ordered In0.125Ga0.5Al0.375Sb0.75As0.25 (space group Pm), neutral missing Sb atom (v_Sb) (site 6 of 6), 32-atom host supercell; PBE; computed occupied-unoccupied gap 0.000 eV
TiMoSi2 (space group Pmn2_1), (100) face, slab thickness = 3.9 Å; PBE (remark: doubtful: it includes the strain energy of another functional's geometry); surface energy per unit area 1.9 J/m2
cesium oxide (space group R-3m), (11-20) face, slab thickness = 4.3 Å; PBE; surface energy per unit area 0.1 J/m2
ordered Ba0.5Sr0.5FI (space group P2_1/m); SevenNet-0 (machine-learned potential); bulk modulus K 17 GPa
nickel oxide (space group Fm-3m), (001) face, slab thickness = 6.3 Å; PBE (remark: not the ground state); workfunction 4.4 eV [experiment: NiO (Fm-3m): work function 6.3 eV (photoemission spectroscopy)]
PtInGa (space group F-43m), (110) face, slab thickness = 10.9 Å; revPBE; workfunction 4.1 eV
chalcopyrite copper gallium telluride (space group I-42d), Se at the Te position (Se_Te), 1 out of 16; PBEsol; substitutional energy -0.3 eV
ordered Ga0.2Al0.8As (space group Imm2); r2SCAN; computed Eg 1.8 eV
ordered Cd0.5Zn0.5Te (space group P3m1), (11-20) face, slab thickness = 9.0 Å; PBE+D3(BJ); electron affinity 3.4 eV
LaBiS3 (space group P3m1), (11-20) face, slab thickness = 9.2 Å; HSE06@PBE; computed Eg 2.7 eV
Nb7MoN8 (space group Pmm2), neutral missing Nb atom (v_Nb) (site 2 of 5), 32-atom host supercell; rev-vdW-DF2; density of states within about 0.4 eV of the Fermi energy 0.292 states/eV per atom
B2 MgSc (space group Pm-3m), (110) face, slab thickness = 10.1 Å; r2SCAN+rVV10; density of states within about 0.2 eV of the Fermi energy 1.391 states/eV per atom
MgZnO2 (space group R-3m), neutral O vacancy, 28-atom cell; r2SCAN+D3(BJ); computed largest spacing between adjacent energy levels near the Fermi level 2.819 eV; computed occupied-unoccupied gap 2.819 eV [experiment: Mg0.5Zn0.5O (alloy): band gap 4.5 eV (film)]
Ti3Ta3Al2C4 (space group P3m1); PET-OMAD-S (machine-learned potential); elastic stiffness c44 129.7 GPa; Poisson's ratio (Voigt–Reuss–Hill average) 0.220
PdNi2 (space group Immm), (100) surface, 5.3 Å film; PBE; workfunction 4.6 eV
HfNbN2 (space group P-6m2); PET-OMAD-S (machine-learned potential); bulk modulus K 264 GPa
ordered Sc0.6Al0.4N (space group C2/m), (100) face, slab thickness = 8.8 Å; PBEsol; mean nearest-neighbour distance 1.993 angstrom; geometric slab thickness excluding atomic radii 7.596 angstrom; minimum interatomic distance 1.864 angstrom
Mg2SSe (space group P3m1), (11-20) surface, 10.4 Å film; PW91 (remark: doubtful: it includes the strain energy of another functional's geometry); surface energy per unit area 0.5 J/m2
Ge18SnSi (space group Cm); PET-OMat-S (machine-learned potential); modulus of rigidity (Hill average) 40.16 GPa; polycrystalline Young's modulus (Hill) 96.96 GPa; max. Γ phonon freq. (computed cell) 365.6 cm-1; mixing enthalpy with respect to R3m Ge9Si and R3m Ge9Sn -0.423 meV atom⁻¹; Poisson's ratio (Voigt–Reuss–Hill average) 0.207; theoretical Vickers hardness (Hv, empirical model) 6.065 GPa
CdBiS2Br (space group C2/m), Sb at the S position (Sb_S) (4-fold site), 1 out of 12; r2SCAN; net spin magnetic moment per cell 1 Bohr magnetons; maximum local spin moment 0.254 Bohr magnetons
B2 YRh; PBEsol; volume per atom 19 Å3/atom [experiment: volume 19.77 Å³/atom (diffraction)]
ordered Ge0.625Si0.375 (space group P3m1), neutral Ge on the Si site (Ge_Si) (site 1 of 3), 32-atom supercell, Ge-rich conditions; SevenNet-l3i5 (machine-learned potential); formation energy 0.0 eV
TaNbO5 (space group P2_1/m); PBEsol; computed largest spacing between adjacent energy levels near the Fermi level 1.901 eV; computed occupied-unoccupied gap 1.901 eV
TiRuO4 (space group Cmmm), (100) face, slab thickness = 9.7 Å; PBEsol+U; net magnetization 0.1 μB/atom